| compound | space group | case | functional | remark | result | measured |
|---|---|---|---|---|---|---|
| Co | Fm-3m | - | optB88-vdW | - | net magnetic moment 1.6 μB per atom | saturation moment per atom = 1.7 μB (fcc, bulk phase value) |
| Pd3Li | Pm-3m | - | PET-OMAD-S (machine-learned potential) | - | lowest optical phonon at the zone centre (negative if imaginary) 150.6 cm⁻¹ | - |
| Hg3FeO3F3 | P1 | - | PBE+U | - | formation energy -1.3 eV per atom | - |
| HfFe2SnSb | I4mm | - | GGA-PBE | not the ground state | volume 19 Å³ per atom | - |
| PbGa2Te4 | I-4m2 | P = 3 GPa | GGA-PBE | - | density of states within about 0.2 eV of the Fermi level 0.513 states/eV per atom | - |
| Sb2OS2 | - | sheet, +1.2% uniaxial strain in its plane, at right angles to a shortest lattice vector | HSE06 | - | theoretical smallest direct gap 2.825 eV | - |
| anatase TiO2 | I41/amd | -2.25% uniaxial strain along [001] | GGA-PBE | - | volume 12 Å³ per atom | unstrained TiO2 (I41/amd): volume = 11.17 Å³/atom (diffraction) |
| Ge5C | P-62m | +2% biaxial strain in the (0001) plane | PET-MAD-S 1.6 (machine-learned potential) | - | energy relative to the unstrained cell 9.440 meV/atom; mean in-plane stress, positive in tension 3.888 GPa | - |
| LiAgClBr | P4/mmm | -1.2% biaxial strain in the (100) plane | GGA-PBEsol | - | theoretical smallest direct gap 3.175 eV | - |
| Ti7PdSi8 | Pm | - | MACE-MPA-0 (machine-learned potential) | - | bulk modulus 135 GPa | - |
| BaPbHf2O6 | P4/mmm | (001) in-plane biaxial strain of -3% | GGA-PBEsol | doubtful | energy relative to the unstrained cell 35.56 meV/atom | - |
| Fe2Pt3MnNi2 | Pmm2 | - | GGA-PBE | not the ground state | net magnetic moment 1.5 μB per atom | - |